First-principles data

| Compound | Symmetry | System | Theory | Result | observed |
|---|---|---|---|---|---|
| BeB4ON4 | R3m | - | HSEsol | V/N 5.9 A^3/atom | - |
| Nb7C6 | R-3 | - | r2SCAN meta-GGA | density 7.62 g/cm³; decomposition energy (negative if stable) 6 meV/atom; atomization energy per atom 7.67 eV/atom; DOS(E_F) 0.38 per eV per atom | - |
| AlSr3O4F | P4/nmm | - | HSE06 hybrid DFT | computed smallest valence-to-conduction band separation at the same k-point 5.11 eV | - |
| Sn3HgSe7 | R-3 | - | r2SCAN+rVV10 | magnetic moment 0.00 μB per atom | - |
| Ga3InZn14O20 | P2_1/m | - | HSE06 hybrid DFT | computed band gap E_g 1.62 eV | - |
| Ta2B2C | R-3m | - | r2SCAN meta-GGA | shear modulus G 213 GPa; elastic modulus 525 GPa | - |
| ZnCuNiLiSb2 | R3m | - | r2SCAN+rVV10 | computed band gap E_g 0.00 eV | - |
| VSbO4 | C2/c | - | r2SCAN+rVV10 | magnetic moment 0.00 μB per atom | - |
| Y2O5C | C2/c | - | r2SCAN meta-GGA | formation energy -3.09 eV/atom | - |
| Zr8Ni9Si7 | Cm | - | r2SCAN meta-GGA | formation energy -0.85 eV/atom | - |
| AuTlS2 | Pmna | - | r2SCAN meta-GGA | formation energy -0.25 eV/atom | - |
| IrPd2SbTe2 | Pnma | - | DFT (PBEsol) | magnetic moment 0.00 μB per atom | - |
| Be2ZnCdO4 | Pc | - | derived from a search for surface states (r2SCAN) | surface-to-bulk band gap ratio (semilocal DFT) 92 % | - |
| AuPd2Y5 | I4/mcm | - | r2SCAN meta-GGA | formation energy -0.69 eV/atom | - |
| AgHF2 | P4/mbm | - | r2SCAN meta-GGA | density 5.47 g/cm³; decomposition energy (negative if stable) 12 meV/atom; atomization energy per atom 3.16 eV/atom | - |
| NiBi2O6 | P4_2/mnm | - | r2SCANh | computed band gap E_g 0.47 eV | - |
| AcNi2B2 | I4/mmm | (112) surface, no spin | DFT (PBEsol) | E_vac − E_F 3.38 eV | - |
| Pd2Lu3 | I4/mmm | (0 0 1) surface plane | r2SCAN+rVV10 | surface energy 1.21 J m-2 | - |
| rynersonite (Ta2CaO6) | - | - | HSE06 hybrid DFT | V/N 12.4 A^3/atom | volume 12.41 Å³/atom (diffraction) |
| wurtzite GeSi | P63mc | - | HSE06 hybrid DFT | V/N 21.4 A^3/atom | - |
| CdBa2As2 | Pnma | - | r2SCAN meta-GGA | formation energy -1.15 eV/atom | - |
| Fe2CoRu | Fm-3m | - | r2SCAN meta-GGA | computed band gap E_g 0.00 eV | - |
| Ta4Mg3O12F2 | P2_1/c | - | r2SCAN meta-GGA | magnetic moment 0.00 μB per atom | - |
| HgCsBr2Cl | P4/mmm | - | r2SCAN+rVV10 | bulk modulus 33 GPa | - |